Computed values

[r²SCAN] MgTiOsIr in F-43m, (1 0 0) facet: surface energy per unit area = 2.60 J/m2
[r2SCAN+rVV10] CuAsSe2 in Pca21: formation energy per atom = -0.10 eV per atom; vs experiment: CuAsSe2 (phase not stated): formation enthalpy -73.8 kJ/mol (298 K, EMF)
[r²SCAN] HfSn2 in Fddd: rigidity modulus = 33 GPa, Young's modulus E = 84 GPa
[r²SCAN] Zr2NiPdSn2 in P-4m2: average volume per atom = 20.3 A^3/atom
[r²SCAN] Ta2RuAu in P4/nmm: density = 16.35 g cm⁻³, decomposition energy (negative if stable) = 48 meV/atom, cohesive energy per atom = 6.65 eV per atom, density of states at the Fermi level = 0.59 per eV per atom
[r2SCAN+rVV10] HgTlIn2P4 in I-42m: average volume per atom = 25.6 A^3/atom
[r2SCAN+rVV10] CeTh3C4 in P4/mmm, (110) surface: work function Φ = 2.92 eV
[r²SCAN] Al2WO6 in Pnma: density = 6.22 g cm⁻³, decomposition energy (negative if stable) = 11 meV/atom, cohesive energy per atom = 6.43 eV per atom
[GGA-PBEsol] Ba2OsO6 in Fm-3m: net magnetization = 0.00 μB per atom
[r²SCAN] TiIr in P4/mmm: formation energy per atom = -0.94 eV per atom
[r2SCAN+rVV10] CaMgCu2P2 in P-3m1, (10-13) facet: surface energy per unit area = 1.13 J/m2
[r2SCAN+rVV10] AgGa15O16F16 in C2, NM calculation: density = 5.55 g cm⁻³, cohesive energy per atom = 4.58 eV per atom
[r²SCAN] Bi3GeVMoO12 in P2: formation energy per atom = -1.86 eV per atom
[an estimate of Ce³⁺'s light (r2SCAN+U ΔSCF and a learned potential's force constants, scaled to measurement)] pyrochlore Y2Ge2O7 in Fd-3m: estimated Ce³⁺ 5d–4f photoluminescence (PL) energy = 2.81 eV
[r²SCAN] CaLaGe3 in Cmcm, (0 1 0) facet: work function Φ = 2.33 eV
[r²SCAN] Nd6O7Se2 in P-3m1, (01-13) facet: r2SCAN molecular adsorption energy of H2O = -0.81 eV
[r2SCAN+rVV10] CaSn2S3 in P-3m1: net magnetization = 0.00 μB per atom
[r2SCAN+U] ilmenite-type NiMnO3: computed bandgap energy = 2.22 eV; vs experiment: NiMnO3 (rhombohedral, R-3): band gap 2.2 eV (nanostructure, UV-visible absorption)
[r2SCAN+U] RbK6Mo3O13 in P-1, (100) surface, on: anion: ΔE_H* (anion site) = -2.80 eV
[r2SCANh] Y16AgGa15O48 in P-1 (remark: the magnetic order is undecided): net magnetization = 0.03 μB per atom
[r²SCAN] AgPd3S4 in P2/m: compression modulus = 103 GPa
[r²SCAN] Na3Ni2O6 in C2/m: density = 4.21 g cm⁻³, decomposition energy (negative if stable) = 144 meV/atom, cohesive energy per atom = 3.82 eV per atom, density of states at the Fermi level = 0.41 per eV per atom
[r²SCAN] LiBC in P-6m2: density = 2.15 g cm⁻³, decomposition energy (negative if stable) = 18 meV/atom, cohesive energy per atom = 5.56 eV per atom, density of states at the Fermi level = 0.04 per eV per atom
[r2SCAN+U+rVV10] Tl2W2O7 in P21/c: formation energy per atom = -1.92 eV per atom
[B3LYP] Sr15CaCu32O32 in C2: net magnetization = 0.00 μB per atom
[r²SCAN] Pd8Sn16H in Immm: formation energy per atom = -0.27 eV per atom
[r²SCAN] CoPd2As6 in Pbca: compression modulus = 127 GPa
[r2SCAN+rVV10] CsRb(SH)(SeH) in Pm: formation energy per atom = -0.87 eV per atom
[r²SCAN] MnNi2Zn in Fm-3m: net magnetization = 1.25 μB per atom
[r2SCAN+U] Zn3CoO4 in Pmn21: formation energy per atom = -1.59 eV per atom
[r²SCAN] NaSr5Mn6O18 in P63/mcm, neutral vacancy on the O sublattice, O-rich chemical potentials: formation energy E_f = 0.34 eV
[r²SCAN] ilmenite-type LiNbO3, (0001) facet: surface energy per unit area = 0.33 J/m2